crystal, symmetry, functional, atomic volume [Å3/atom], experiment
C17H13ClN4O, "P-1, triclinic", r²SCAN+rVV10, 10.0, -
rubidium molybdenyl iodate, "Pna2_1, orthorhombic", r2SCAN, 16.4, -
SrPd2Al10, Cmcm, r2SCAN, 17.1, -
Ni6Zn5Ga, P2/m, r2SCAN, 11.6, -
NpOS, "P4/nmm, tetragonal", r2SCAN, 16.4, volume = 16.23 Å³/atom (diffraction)
Ti5NiSb2, "I4/mcm, tetragonal", r2SCAN, 17.3, -
Ni5GaSe8, F-43m, r2SCAN, 18.8, -
Pd3Bi2P, Cmcm, r2SCAN, 20.9, -
ZnInGaTe3S, "P1, triclinic", r²SCAN+rVV10, 29.6, -
Sc3Ni2Ga3, "P-62m, hexagonal", r2SCAN, 16.6, -
LaMgGa, "Pnma, orthorhombic", r2SCAN, 25.6, LaMgGa (P-62m): volume = 25.56 Å³/atom (diffraction)
yttrium oxyselenide, "P6_3/mmc, hexagonal", r2SCAN, 17.4, -
NbMn2Ni9, "P4/mmm, tetragonal", r2SCAN, 11.5, -
Ra4PbF10, "R-3m, rhombohedral", r2SCAN, 20.8, -
K2TaPN4, I-4, r2SCAN, 15.9, -
CsKTcF6, P-31c, r2SCAN, 22.3, -
SrAgIn2, "R3m, rhombohedral", r2SCAN, 28.8, -
low-temperature Mn4Al11, -, r2SCAN, 14.2, volume = 14.45 Å³/atom (diffraction)
C7H8N6O2S, P-1, r²SCAN+rVV10, 9.8, "volume = 10.57 Å³/atom (296 K, diffraction)"
BaCaSbF7, "P2_1/c, monoclinic", r2SCAN, 16.2, -
Mg3In13, "P4/mmm, tetragonal", r2SCAN, 24.8, -
Cu2AuSi, "Pmmm, orthorhombic", r2SCAN, 13.5, -
Mg3Pt3Al, "Cmmm, orthorhombic", r2SCAN, 17.0, -
GdMo4C4, I4/m, r2SCAN, 12.7, -
Pb7Fe7F34, P-1, r²SCAN+U, 14.2, Pb7Fe7F34 (C2/m): volume = 14.24 Å³/atom (diffraction)
Na2MgSn2S6, "C2/m, monoclinic", r2SCAN, 22.2, -
Pd8GaSb2, "C2/m, monoclinic", r2SCAN, 16.3, -
Cs3Na2CuF9, "P-3m1, trigonal", r2SCAN, 16.7, -
K2CeSnTe4, "P2/m, monoclinic", r²SCAN+rVV10, 36.3, -
La2Pd2Se, "R-3m, rhombohedral", r²SCAN+rVV10, 25.7, -
LaScMg2, "P4/mmm, tetragonal", r2SCAN, 27.3, -
Ti2Ta4C3S3, "C2/c, monoclinic", r2SCAN, 13.3, -